Computed values

hexagonal CdZnSSe in P6̄m2 | LDA | computed E_g (direct): 1.108 eV; vs experiment: Cd0.5Zn0.5S0.5Se0.5 (wurtzite, P63mc): band gap 2.43 eV (film, 300 K, optical transmission)
tetragonal Pb₂MnTeO₆ in I4/mmm | PBE+U | ΔH_f: -1.65 eV atom⁻¹
magnesium oxide (MgO), 2D sheet | PBE | conduction band minimum below the vacuum level: 2.00 eV
NiAg2Al3 in P4/mmm | revTPSS | density of states within about 0.2 eV of the Fermi energy: 0.279 states/eV per atom
monoclinic TlCrO₂F₂ in P2₁/m | PBE+U | largest atomic spin magnetic moment: 1.280 μ_B
orthorhombic Fe-Pt-Ni compound FePtNi₂ in Pmma, under uniaxial strain of +2.4% in the [100] direction | PBEsol | unit-cell edge length a: 5.361 angstrom | cell parameter along the b axis: 3.493 angstrom | lattice parameter c: 5.156 angstrom | crystallographic density D_x: 12.67 g/cc | mean distance to the closest neighbouring atom: 2.461 angstrom | minimum distance from Fe to its nearest neighbors: 2.385 angstrom
orthorhombic barium lead zirconium oxide (BaPbZr₂O₆) in Pmm2, +1.5% (001) biaxial strain | LDA | electron effective mass: 0.70 m_0
orthorhombic PbGeSSe in Pmc2₁ | PBEsol | mean atomic volume: 23.5 Å³/atom
SrCa3Hg2Sn2 in P-4m2, -1.5% uniaxial strain along [001] | PBE | uniaxial stress σ (positive in tension): -1.002 GPa
MnNiP2S6 in C2, -3.6% biaxial strain in the (001) plane | TASK | largest atomic spin magnetic moment: 4.332 μ_B
tetragonal titanium bismuth aluminum oxide (Ti₂BiAlO₆) in P4/mmm, under 2.5 GPa pressure | PBEsol | mean atomic volume: 11.6 Å³/atom
body-centered cubic W | PBEsol | elastic modulus C44: 146.5 GPa | Poisson's ratio (Hill): 0.297 | longitudinal wave speed c_L in a polycrystal: 5.266 km/s | transverse acoustic velocity v_T in polycrystalline form: 2.828 km/s | Debye temperature (elastic): 376.7 K; vs experiment: C44 160.7 GPa (single crystal, 300 K, adiabatic), Poisson's ratio 0.28 (wire), longitudinal speed of sound 5.41 km/s (bulk (plate) velocity, drawn), transverse speed of sound 2890 m/s (298 K, annealed), Debye temperature 388 K (calorimetric)
Co5B3O9F in Cm | PBE+U | magnetization M: 0.17 μB/atom
InGaSe2Te in R3m | LDA | density of states within about 0.2 eV of the Fermi energy: 0.285 states/eV per atom
tetragonal rubidium cadmium scandium nitride (RbCdScN₂) in P4̄m2 | LDA (remark: without LO-TO splitting) | highest Γ-point phonon frequency: 534 1/cm
trigonal calcium magnesium antimonide (CaMg₂Sb₂) in P3̄m1, in the unit cell of CaMg₂Bi₂ | r²SCAN | arithmetic mean of the Voigt and Reuss shear moduli: 26.01 GPa | E_Hill: 62.51 GPa | elastic modulus C11: 74.21 GPa | elastic modulus C12: 21.55 GPa | elastic modulus C13: 14.96 GPa
orthorhombic vanadium hafnium silicide (VHfSi₂) in Pmmm | LDA | transverse acoustic velocity v_T in polycrystalline form: 2.693 km/s | Debye temperature (elastic): 369.2 K
tetragonal Ge₂CO₂ in I4̄m2, -0.8% (001) biaxial strain | PBE+D3(BJ) | lowest q = 0 optical phonon frequency ν_opt (minus sign if imaginary): 160.6 1/cm | average high-frequency dielectric constant: 4.920
cubic barium hafnium zirconium oxide (Ba₂HfZrO₆) in Fm3̄m | PBEsol | electron effective mass: 0.47 m_0
rocksalt SnSe | PBEsol | ΔH_f: -0.45 eV atom⁻¹; vs experiment: SnSe (Pnma): formation enthalpy -94.1 kJ/mol (298 K)
tetragonal strontium calcium titanium oxide (SrCaTi₂O₆) in I4̄2m, -3.6% (001) biaxial strain, out-of-plane dimension fixed | BLYP (remark: doubtful) | electron effective mass: 0.89 m_0
brannerite-type ThTi₂O₆ | rVV10 (remark: doubtful: it includes the strain energy of another functional's geometry) | ΔH_f: -3.55 eV atom⁻¹; vs experiment: formation enthalpy -3097 kJ/mol, or -3.566 eV/atom (298 K, oxide melt drop solution calorimetry)
rhombohedral Cu-In compound CuIn₃ in R3̄m | SevenNet-l3i5 (machine-learned potential) | mean atomic volume: 22.8 Å³/atom
cubic ZnTe, +1.2% (001) biaxial strain | GW (G0W0 from PBEsol) | computed E_g (direct): 1.781 eV; vs experiment: unstrained ZnTe (F-43m): band gap 2.28 eV (298 K)